DFT results

Formula, Space group, System, Functional, Remark, Result, experiment
AlInGa₂P₃As, "Pm, #6", "neutral gallium vacancy (V_Ga) (next to 4 P), supercell size: 32 atoms, reference: pure elements", PBE+D3, doubtful: it includes the strain energy of another functional's geometry, E_form 4.08 eV, -
ScTiN₂, "Pmmn, #59", "neutral nitrogen vacancy (V_N) (next to 4 Sc and 2 Ti), supercell size: 32 atoms, reference: pure elements", PET-OMat-S (machine-learned potential), -, E_form 3.40 eV, -
Ga3As2PO12, C2, -, PBEsol, doubtful, hole conductivity effective mass (directional harmonic mean) 5.705 mₑ, -
Hg3Zn2Te5, Imm2, -, Stillinger-Weber (force field), -, bulk modulus B 47 GPa, -
MoReS₂Se₂, "P1, #1", "neutral molybdenum interstitial (Moᵢ), supercell size: 24 atoms, reference: pure elements", PBE+D3(BJ), "doubtful: the cells may differ in a second way, such as a distortion that only some of them made, so their differences needn't come from the stated change", E_form 1.96 eV, -
Cu2InAlO4, C2/m, "(010) surface, 6.1 Å film", PBEsol, -, ionization potential (IP) 4.74 eV, -
(111)-oriented L12 TiZn₃ surface, -, d_slab = 4.5 Å, LDA, doubtful: it includes the strain energy of another functional's geometry, surface energy γ 1.58 J m-2, -
WMoSe4, P-6m2, "neutral W-on-Se antisite (next to 3 Mo), 24-atom cell", rVV10, "doubtful: the moment doesn't fit the electron count, so bands are partly filled on this k-mesh", total spin moment m_s of the cell 1.867 μB; largest atomic spin magnetic moment 0.698 μB, -
(110)-oriented bcc tantalum surface, -, d_slab = 18.6 Å, r2SCAN, -, work function 4.86 eV, "work function 4.8 eV (bcc, (110) face)"
silver copper sulfide, "Cmcm, #63", "substitutional manganese on the copper site (Mn_Cu), (001)-oriented, in-plane biaxial strain of +1.5%, 1 of 8 sites doped", PBE, -, total spin moment m_s of the cell 4 μB; largest atomic spin magnetic moment 3.659 μB, -
beta-Bi₂Pd, -, "neutral bismuth vacancy (V_Bi), -1.2% biaxial (001) strain, 27-atom supercell, Bi-rich conditions", SevenNet-0 (machine-learned potential), doubtful: it includes the strain energy of another functional's geometry, E_form -0.18 eV, -
(112̄0)-oriented PdAg₃ surface, "P6̄m2, #187", d_slab = 8.5 Å, PBEsol, -, calculated bandgap energy 0.00 eV, -
Cs₄Ag₂SbBi, "Amm2, #38", -, PBE, -, mean atomic volume 44.9 Å³ per atom, -
(111)-oriented cubic sodium sulfide surface, -, d_slab = 3.8 Å, LAK, -, electron affinity (EA) 1.51 eV, -
Zr₂TaTiSi₈, "C222, #21", -, PBEsol, -, calculated bandgap energy 0.00 eV, -
(100)-oriented TaNbO₅ surface, "Pmn2₁, #31", d_slab = 3.8 Å, revTPSS, -, ionization potential (IP) 6.74 eV, -